GW (G₀W₀@PBE) predicts that perovskite potassium tantalate has a calculated band gap E_g of 3.27 eV. As measured, it has a band gap of 3.5 eV (perovskite).

r²SCAN gives SnZnS₂ (space group P4̄m2, No. 115) a calculated band gap E_g of 0.24 eV.

PBEsol0 predicts that zinc-blende cadmium telluride (external pressure of 4 GPa) has a calculated band gap E_g of 2.33 eV. In experiments on CdTe (β, F-43m) at ambient pressure, the band gap is 1.44 eV (300 K).

HSE06@PBE predicts that LiAlGeO₄ (space group I4̄, No. 82) has a calculated band gap E_g of 5.92 eV.

GW (G₀W₀@PBE) predicts that cubic boron nitride ((001) in-plane biaxial strain of -2%) has a calculated band gap E_g of 5.82 eV. As measured, unstrained BN (cubic, F-43m) has a band gap of 6.5 eV.

GGA-PBE predicts that WTi3 (space group P4/mmm) has a calculated band gap E_g of 0.00 eV.

GGA-PBEsol predicts that rhombohedral gallium fluoride has a calculated band gap E_g of 4.97 eV. In the lab, it shows a band gap of 9.6 eV (rhombohedral).

LDA predicts that Ga₂AlP₂Sb (space group Cm, No. 8) (cell parameters taken from Ga₂AlP₂As) has a calculated band gap E_g of 0.61 eV.

HSE03 predicts that B₂NP (space group P4̄m2, No. 115) has a calculated band gap E_g of 1.06 eV.

GGA-PBEsol predicts that inverse perovskite Ba3PbO (space group Pm-3m) has a calculated band gap E_g of 0.00 eV.

GW (G₀W₀@PBE) gives ZnO (space group F-43m) a calculated band gap E_g of 1.81 eV. In experiments on it, the band gap is 3.27 eV (zinc blende).

WC gives ZrTe (space group P-6m2) (+2.4% uniaxial strain along [0001]) a calculated band gap E_g of 0.00 eV.

HSE03 predicts that titanium orthosilicate (space group F4̄3m, No. 216) has a calculated band gap E_g of 5.51 eV.

GW (G₀W₀@PBE) predicts that tetragonal zinc fluoride (external pressure of 3 GPa) has a calculated band gap E_g of 6.95 eV. Measurements on ZnF2 (P42/mnm) at ambient pressure find a band gap of 7.0 eV.

r²SCAN predicts that Ti₂CGe MAX phase (space group P6₃/mmc, No. 194) ((0001) in-plane biaxial strain of +1%) has a calculated band gap E_g of 0.00 eV. Experimentally, unstrained Ti2CGe (P63/mmc) has a band gap of 0 eV (a metal, no gap).

GGA-PBEsol gives lithium oxide (space group Fm3̄m, No. 225) ((001) in-plane biaxial strain of -2%) a calculated band gap E_g of 4.92 eV. When unstrained Li2O (Fm-3m) is measured, the band gap is 8.0 eV.